Simulation summary

FeNi (R-3m, No. 166), -2% uniaxial strain parallel to [11-20]
functional: MACE-MPA-0 (machine-learned potential)
volume per atom: 11.3 Å³ per atom
lab value: unstrained FeNi (P4/mmm): volume 11.49 Å³/atom (diffraction)